First-principles data

HSE06, on the structure from r2SCAN+U predicts that Sr2CrVO6 in Fm-3m, no. 225 has a high-frequency relative permittivity of 6.15.
r2SCAN predicts that MgNb6In in Pm-3, no. 200 has a calculated band-gap energy of 0.0 eV.
r2SCAN gives Zr3TaNi2 in Fd-3m a B0 of 141 GPa.
r2SCAN gives cobalt monogermanide in Pnma, no. 62 a ΔHf of -0.1 eV/atom.
r2SCAN gives a monazite-type yttrium phosphate(011) slab an ionization energy of 7.4 eV.
HSEsol predicts that Sn17Ge2 in P1 has a ΔHf of 0.1 eV/atom.
phonons alone in r2SCAN, at 300 K predicts that YGaH in Cmcm, no. 63 (spin-orbit: if heavy) has a r2SCAN electron-phonon resistivity at 300 K, SOC-corrected where applicable of 28.91 μΩ-cm and a r2SCAN electron mean free path at 300 K, including any spin-orbit correction of 6.1 nm.
r2SCAN predicts that Sc2GeTe3Se in R3m has a calculated band-gap energy of 1.0 eV.
r2SCAN+U gives Cu2HfTa2WO11 in C2/c, no. 15 a magnetization M of 0.0 μB per atom.
r2SCAN predicts that La3AlTe6 in Cmc2_1, no. 36 has a ΔHf of -1.5 eV/atom.
r2SCAN gives Na6BeO4 in P6_3mc, no. 186 a largest squared coupling factor of the longitudinal thickness mode of 2.7 %, a d33,max of 5.0 pC/N, an e33,max of 0.47 C m⁻², a maximum effective transverse piezoelectric coefficient e31,f of 0.33 C m⁻², a maximum longitudinal piezoelectric voltage coefficient of 77.6 mV m/N and a maximum energy harvesting figure of merit e31,f²/ε of 1.7 GPa.
Boltzmann equation in r2SCAN gives Be2BPN4 in I-4, no. 82 (temperature: 300) a r2SCAN direction-averaged lattice thermal conductivity κL at 300 K of 258.9 W/(m K), a 300 K lattice thermal conductivity (LTC) in the lowest-κ direction from r2SCAN Boltzmann transport calculations of 248.83 W/(m K), an anisotropy factor κ_lat(max)/κ_lat(min) at T = 300 K from the BTE with the r2SCAN meta-GGA of 1.12, a r2SCAN BTE mode-averaged phonon linewidth normalized by frequency at 300 K of 0.10 % and a Wigner coherence term as a fraction of the total lattice thermal conductivity at 300 K (r2SCAN, Boltzmann transport) of 0.04 %.
r2SCAN+D4 predicts that ZrTe2Se in P2_1/m, no. 11 has a calculated band-gap energy of 0.0 eV.
Boltzmann equation in PET-MAD, on a structure that the potential relaxed and DFT didn't predicts that AcTaO4 in Pca21 (temperature: 300) has an orientationally averaged κph at T = 300 K from the BTE with MLIP force constants of 1.98 W/(m K), an average isotopically pure lattice thermal conductivity at 300 K (BTE, machine-learning potential) of 1.98 W/(m K), a phonon ⟨Γ/ω⟩ at 300 K (MLIP, BTE) of 3.17 %, a relative weight of the Wigner coherence term in κ_lat at 300 K (BTE with an ML interatomic potential) of 27.04 %, a four-phonon scattering fraction for heat-carrying phonons at 300 K (BTE, MLIP) of 4.7 % and a MFP below which phonons contribute 50% of κ_lat at 300 K (ML potential, BTE) of 13.2 nm.
r2SCAN gives vanadium dihydride in I4/mmm, no. 139 a largest atomic magnetic moment of 1.32 μB, a μ_0M_s of 0.00 T, a modulus of the electron spin polarization P(EF) of 0.00 % and an energy of the lowest non-ferromagnetic order relative to the ferromagnetic state of -143 meV per magnetic atom.
r2SCAN predicts that the (100) surface of HfTiO4 in Pca21 has an ionization energy of 7.6 eV.
HSEsol predicts that NbRhGe in F-43m, no. 216 has a ΔHf of -0.8 eV/atom.
r2SCAN predicts that ZnPd3O7 in Pnma has a G-modulus of 31 GPa and a Young's modulus (Y) of 84 GPa.
HSE06+D3 gives tungsten diselenide in P-6m2, no. 187 a calculated minimum direct band gap of 2.13 eV, a calculated Eg (with SOC) of 1.07 eV, a calculated density of 9.98 g cm⁻³ and a decomposition energy (negative if stable) of -634 meV atom⁻¹. In experiments on WSe2 (P63/mmc), the smallest direct gap is 1.62 eV (spectroscopic ellipsometry) and the band gap is 1.2 eV (indirect). In experiments on WSe2 (hexagonal, P63/mmc), the density is 9 g/cm³.
isotropic Eliashberg theory in r2SCAN predicts that Mo5Si2As in Fmmm, no. 69 (spin-orbit: if heavy) has a superconducting Tc within the isotropic approximation to Eliashberg theory of 13.4 K.
r2SCAN gives Zn3HfNbN5 in P2_1, no. 4 a calculated density of 6.94 g cm⁻³, a decomposition energy (negative if stable) of 21 meV atom⁻¹ and an atomization energy per atom of 4.94 eV/atom.
r2SCAN predicts that BaLa4O6 in C2/m, no. 12 has an energy width ΔE of the transparent range above the lowest plasmon resonance of 0.00 eV, a width of the hyperbolic energy window of 1.13 eV, a C* of 38, a lightness L* of 50, a CIELAB red–green component of 13 and a b* component in CIE L*a*b* color space of 36.
r2SCAN+rVV10 predicts that CaPb4Te5 in C2/m, no. 12 has a G-modulus of 26 GPa and a Young's modulus (Y) of 65 GPa.
PBEsol gives Rh3Sn2Bi in P-62m, no. 189 an electrical resistivity due to phonon scattering at 300 K along the least resistive direction of 7.03 μΩ-cm, a ratio of the resistivity along the least conductive direction to that along the most conductive of 7.74, a resistivity due to phonon scattering at 77 K, calculated with Ziman's formula of 3.07 μΩ-cm, a phonon-limited temperature coefficient of resistivity α (300 K) of 0.352 % per K, an electron mean free time in the Drude model at 300 K of 19.8 fs and a ħω_p (PBEsol) of 3.84 eV.
r2SCAN gives BaAuF in P4/nmm a calculated minimum direct band gap of 2.08 eV.
r2SCAN predicts that Cs7NbBi4 in Pmn21 has a calculated minimum direct band gap of 0.90 eV.
Boltzmann equation in PET-OMat, on a structure that the potential relaxed and DFT didn't predicts that Bi7Mo7O30 in R3, no. 146 (temperature: 300) has a phonon ⟨Γ/ω⟩ at 300 K (MLIP, BTE) of 8.63 %.
r2SCAN+U predicts that nickel stannate in R-3, no. 148 (remark: without scattering by spins) has a BTE-calculated LTC along the a axis at 300 K using r2SCAN+U of 13.69 W/(m K), a r2SCAN+U phonon thermal conductivity in the b direction at 300 K from the Boltzmann transport equation of 13.69 W/(m K), a lattice thermal conductivity along the c axis at 300 K (BTE, r2SCAN+U) of 14.58 W/(m K), a lattice thermal conductivity along the most conductive direction at 300 K (BTE, r2SCAN+U) of 14.58 W/(m K) and an orientation-averaged κph at 300 K with all elements monoisotopic (Boltzmann transport, r2SCAN with a Hubbard U correction) of 14.27 W/(m K).
r2SCAN+rVV10 gives Zr2Ni2InBi in I-42d, no. 122 a mean atomic volume of 19 A^3/atom.
r2SCAN gives AgCd3 in P6_3/mmc, no. 194 a mean atomic volume of 20 A^3/atom.
r2SCAN predicts that MoOs3Si4 in R3 has a calculated density of 11.97 g cm⁻³, a decomposition energy (negative if stable) of 49 meV atom⁻¹, an atomization energy per atom of 6.40 eV/atom and a density of states at the Fermi level of 0.57 per eV per atom.
r2SCAN gives the (0001) surface of VRuSi in P63/mmc (remark: perhaps lowered by a distortion) a surface formation energy of 1.6 J m⁻².